At the GGA-PBEsol level, a (101) slab of MgTi (P4/nmm, #129) (10.9 Å slab) shows a specific surface energy of 1.43 J/m^2.
According to LDA, Sc2PtPd (Fm-3m, #225) has a DOS near EF (about ±0.2 eV) of 0.685 states/eV per atom and a mean Fermi speed of 5.594 10⁵ m/s.
At the GGA-PBEsol level, a (110) slab of Ir2ZnAl (Fm-3m, #225) (8.5 Å slab) shows an E_vac − EF of 5.07 eV.
At the r²SCAN level, C substituting for N (site 1 of 3) in YSc3In2N6 (C2) (1 in 18) shows an energy of substitution of 3.72 eV.
At the N12 level, silicon-site cobalt (site 5 of 5) in Sn6Si5C (Cm, #8) (1 out of 15) shows a DOS near EF (about ±0.4 eV) of 0.184 states/eV per atom.
In the lab, SrSnO3 (Pnma) shows an ionisation energy of 7.923 eV (film, 11 nm, in situ UPS). At the HSE level, the (11-20) surface of SrSnO3 (R-3c) (11.5 Å film) shows an ionization potential (IP) of 7.16 eV.
At the rVV10 level, selenium-site arsenic (site 4 of 7) in ordered Hf0.4Zr0.6Se1.4Te0.6 (P1, #1) (1 out of 14) shows an energy of substitution of 1.54 eV.
According to rev-vdW-DF2, a neutral missing platinum atom (site 3 of 3) in Sc2Pt8As (P4/mmm, #123) (33-atom cell, μi = μi(pure element)) (remark: doubtful: it includes the strain energy of another functional's geometry) has a formation energy E_f of 1.19 eV.
At the r²SCAN level, neutral antisite sulfur on the copper sublattice in Sr2Cu2SSeF2 (P4mm, #99) (supercell size: 32 atoms) shows a computed max. energy gap near EF of 1.747 eV and a computed occupied-unoccupied gap of 0.034 eV.
At the r²SCAN level, osmium-site iridium in CsK2OsO4 (I-4m2, #119) (1 out of 4) (remark: doubtful: two programs disagree under PBEsol) shows a DOS near EF (about ±0.4 eV) of 0.316 states/eV per atom, a total magnetic moment per cell of 5 μB and a highest spin magnetic moment among all atomic sites of 1.034 μB.
At the DD-r2SCANH level, a neutral Cd vacancy (site 4 of 6) in Cd6Zn2SSe7 (P3m1) (48-atom cell) shows a computed occupied-unoccupied gap of 0.000 eV and a highest spin magnetic moment among all atomic sites of 0.074 μB.
According to GGA-PBEsol, a neutral missing tin atom in NiSnTe4 (P2/m, #10) (supercell size: 24 atoms) has a DOS near EF (about ±0.4 eV) of 0.548 states/eV per atom.